When silver (Ag) is calculated with r2SCAN, the mean atomic volume is 17.3 Å³ per atom. In experiments on it, the volume is 16.87 Å³/atom (diffraction).
We ran revPBE on GaCoO3 (Pm-3m) and found that its net magnetic moment μ is 0.25 μ_B/atom.
When LaGaAs (I$\bar{4}$m2) (-3% equibiaxial strain in (100), other strain components zero) is calculated with PBE+D3(BJ), the calculated E$_g$ is 0.00 eV.
We ran LDA on cesium thallium trichloride (CsTlCl$_3$) (Fm$\bar{3}$m) (+2% uniaxial strain parallel to [110]) (remark: doubtful) and found that its hole effective mass m$_h$* harmonically averaged over directions is 0.575 m_e.
We ran r2SCAN on an atomically thin sheet of ordered W$_{0.5}$Mo$_{0.5}$SSe (uniaxial ε = +3.2% along the shortest lattice translation) (remark: without LO-TO splitting) and found that its top zone-centre optical mode is 403 cm-1.
When RuAs (Pnma) (-3% uniaxial strain along [001]) is calculated with r2SCAN, the cell parameter a is 5.651 Å, the b-axis length is 3.509 Å, the unit-cell edge length c is 6.145 Å, the theoretical density is 9.593 g/cm³, the average nearest-neighbour interatomic distance is 2.448 Å and the shortest As–neighbor distance in the first coordination shell is 2.448 Å. Experiment gives RuAs (Pnma) a = 5.717, b = 3.338, c = 6.313 Å (powder X-ray diffraction, on the paper's own axes).
When SrHfZn$_2$ (P4/mmm) (+1% uniaxial strain parallel to [001]) is calculated with PBEsol, the N(E) within ~0.2 eV of E$_F$ is 0.601 states/eV per atom, the strain energy per atom is 0.091 meV/atom and the uniaxial stress (tension positive) is 0.322 GPa.
We ran r2SCAN+rVV10 on A15 Ta$_3$Ge (remark: doubtful: it includes the strain energy of another functional's geometry) and found that its formation enthalpy is -0.19 eV per atom.
When anatase-type tin dioxide (I4$_1$/amd) (+2.4% equibiaxial strain in (001), other strain components zero) is calculated with r2SCAN, the static dielectric constant is 9.7. Measurements on unstrained SnO2 (P42/mnm) find a static permittivity of 9 (ceramic).
We ran PBEsol on 2H-gallium phosphide (remark: without LO-TO splitting) and found that its top zone-centre optical mode is 370 cm-1. When GaP (F-43m) is measured, the highest zone-centre phonon is 364.2 cm⁻¹ (far-infrared ellipsometry).
When CdI2-type MgI2 (P-3m1) (+0.8% biaxial strain in the (0001) plane) is calculated with GW (G₀W₀@PBE), the calculated E$_g$ is 5.15 eV.
When ordered Hf$_{0.5}$Zr$_{0.5}$SiO$_4$ (I$\bar{4}$) is calculated with PBEsol+U, the hole effective mass m$_h$* harmonically averaged over directions is 1.528 m_e.
We ran PBE on Be$_3$CuO$_4$ (Amm2) and found that its cell parameter a is 2.755 Å, its b-axis length is 6.716 Å, its unit-cell edge length c is 7.334 Å, its theoretical density is 3.783 g/cm³ and its average nearest-neighbour interatomic distance is 1.670 Å.
When rutile magnesium fluoride (input structure in space group 58, Pnnm) is calculated with HSE06@PBE, the calculated lowest direct bandgap is 9.683 eV. As measured, MgF2 (P42/mnm) has an optical gap of 11.8 eV (single crystal).
We ran SevenNet-0 (machine-learned potential) on Al$_3$P$_2$As (P3m1) (-1.5% uniaxial strain parallel to [0001]) and found that its lowest zone-center optical phonon frequency (negative if imaginary) is 83.00 cm-1.
We ran PBE on zinc-blende GaAs (F-43m) (+1.5% uniaxial strain along [110]) and found that its strain energy per atom is 1.584 meV/atom and its uniaxial stress (tension positive) is 1.469 GPa.
When tetragonal NaGaTe2 (I4/mcm) is calculated with PBEsol, the mean atomic volume is 27.6 Å³ per atom.
We ran SCAN on TiMo$_2$Ni$_9$ (R3m) (+1% uniaxial strain parallel to [0001]) and found that its N(E) within ~0.4 eV of E$_F$ is 0.770 states/eV per atom.
When YScInN$_3$ (Cm) is calculated with PBEsol, the electron band mass is 0.36 m_e.
We ran PBE on BaNCTeCl (P2$_1$/m) (+2.4% equibiaxial strain in (100), other strain components zero) and found that its calculated E$_g$ is 2.84 eV.
We ran LDA on TaZn3 (Pm-3m) and found that its N(E) within ~0.2 eV of E$_F$ is 0.292 states/eV per atom, its average v$_F$ is 6.227 10⁵ m/s, its polycrystalline shear modulus in the Voigt-Reuss-Hill approximation is 101.9 GPa, its Young's modulus E in the Hill approximation is 255.8 GPa, its single-crystal elastic constant C11 is 268.6 GPa and its single-crystal elastic constant C12 is 126.4 GPa.
We ran PBE on a sheet of Sb2S3 and found that its electron band mass is 0.24 m_e.
When Ni8GeSi7 (Pm) is calculated with SCAN (remark: doubtful: it includes the strain energy of another functional's geometry), the formation enthalpy is -0.49 eV per atom.
We ran PBEsol on ordered Ga$_{0.5}$Al$_{0.5}$P$_{0.75}$As$_{0.25}$ (Amm2) and found that its electron band mass is 0.39 m_e.